First-principles data

When an ultrathin sheet of In2Ga4Se3Te2S is calculated with HSE06@PBE (remark: doubtful), the EA is 3.42 eV.
When a sheet of HfZrS2Se2 (space group Cm) (1 layer) is calculated with PBE+D3(BJ), the mean nearest-neighbor separation is 2.586 angstrom, the thickness between the outermost atoms is 3.049 angstrom, the lattice constant a is 3.687 angstrom and the b lattice parameter is 6.378 angstrom.
When Si3CGe2 (space group P3m1) is calculated with PET-OMat-S (machine-learned potential), the ΔEf is 0.32 eV atom⁻¹.
When the (100) surface of LiFeP (space group P4/nmm) (5.5 Å thin film) is calculated with GGA-PBEsol (remark: doubtful), the work function is 4.33 eV.
We ran r²SCAN on ordered Ta0.25Nb0.75C (space group Pm-3m) and found that its maximum zone-centre phonon frequency ω_max of the modelled cell is 587.0 cm-1 and its energy relative to the composition-weighted average of TaC and NbC in their Fm-3m forms is -2.004 meV atom⁻¹.
When a neutral vacant Se site (site 3 of 3) in ordered GaSe0.75S0.25 (space group P3m1) (32-atom supercell at -2.4% (0001) epitaxial strain) is calculated with PBE+D3(BJ), the calculated largest eigenvalue gap in the neighborhood of the Fermi level is 0.427 eV and the calculated energy separation between the highest filled and lowest empty states is 0.427 eV.
In experiments on BP (F-43m), the smallest direct gap is 4.25 eV (film, photo- and electroreflectance). When the (110) surface of zinc-blende BP (space group F-43m) (9.6 Å film) is calculated with HSE, the calculated minimum direct band gap is 2.346 eV.
Experiment gives AuSn4 (Aea2) a volume of 24.84 Å³/atom (diffraction). We ran SevenNet-0 (machine-learned potential) on eta-AuSn4 (space group Ccce) and found that its average volume per atom is 26.5 Å^3/atom.